Calculated properties

When Pt4Hg2Si (space group P4/mmm, No. 123) is calculated with r2SCAN, the formation enthalpy is -0.31 eV/atom. We ran r2SCAN+rVV10 on RbAlS8 (space group I-4, No. 82) and found that its magnetic moment per atom is 0.00 μB per atom. When Pb3TeO4I2 (space group Amm2, No. 38) is calculated with DD-r2SCANH with spin-orbit coupling, the excess of the smallest direct bandgap over the fundamental bandgap at the DD-r2SCANH level is 0.36 eV. We ran HSE06 on Tl2FeGaSe4 (space group P-4m2, No. 115) and found that its calculated smallest direct gap is 1.42 eV. We ran r2SCAN on ordered Ba0.5Sr0.5TiO3 (space group R3m, No. 160) and found that its mass per unit volume is 5.54 g/cm3, its decomposition energy (negative if stable) is 9 meV per atom and its cohesive energy of the solid is 6.45 eV/atom. When Sc2ON (space group I41/amd, No. 141) is calculated with PBEsol, the mass per unit volume is 4.56 g/cm3 and the DOS at the Fermi level is 0.26 per eV per atom. When RbPd2As2 (space group C2/m, No. 12) is calculated with r2SCAN, the electron-phonon resistivity at 300 K along the direction of highest conductivity is 29.15 μΩ·cm, the resistivity anisotropy ρ_max/ρ_min is 72.84, the ρ_ph(77 K) from Ziman's formula with r2SCAN is 9.84 μΩ·cm, the phonon-limited temperature coefficient of resistivity α (r2SCAN, 300 K) is 0.35 % per K, the r2SCAN Drude scattering time τ at 300 K is 9.2 fs and the Drude plasma frequency calculated with r2SCAN is 3.21 eV. We ran PBEsol, of the electrons alone, at long wavelengths on PbZrS3 (space group Pnma, No. 62) and found that its refractive index is 3.182 and its birefringence is 0.295. When Sr4Ca3Nb8O24 (space group Pm, No. 6) is calculated with r2SCAN, the formation enthalpy is -3.09 eV/atom. When K2WSe4 (space group Pnma, No. 62) is calculated with r2SCAN+rVV10, the magnetic moment per atom is 0.00 μB per atom. We ran HSE06 with spin-orbit coupling on K2Sn2BiAs (space group Pmn21, No. 31) and found that its Rashba parameter at the conduction band minimum (HSE06) is 2.01 eV Å, its proportion of conduction band edge spin polarization along one axis, HSE06 hybrid functional is 76 %, its overall single-axis fraction of the CBM spin texture (HSE06) is 75 %, its HSE06 VBM valley splitting is 0.000 meV and its direct–fundamental bandgap difference ΔE_g in HSE06 with SOC is 0.02 eV. We ran r2SCAN+rVV10 on shandite-type Ni3Sn2S2 (space group R-3m) and found that its width of the photon-energy interval showing hyperbolic behaviour is 0.00 eV, its metric chroma (C*) is 6, its lightness in CIE L*a*b* colour space is 75, its CIELAB a* is 2, its color coordinate b* is 5 and its minimum plasma frequency over polarization directions is 2.51 eV. When β-Li3TaO4 (space group C2/c) is calculated with HSE06, the calculated smallest direct gap is 6.29 eV. Experiment gives Li3TaO4 (C2/c) a smallest direct gap of 4.85 eV (diffuse reflectance). When TbZn (space group Pm-3m, No. 221) is calculated with r2SCAN, the formation enthalpy is -0.39 eV/atom. When K2CdF4 (space group I4/mmm, No. 139) is calculated with HSE06, on the structure from r2SCAN, the optical dielectric constant ε_∞ calculated with HSE06 is 1.99. When LiCa2BC2 (space group P4/mbm, No. 127) is calculated with r2SCAN, the formation enthalpy is -0.08 eV/atom.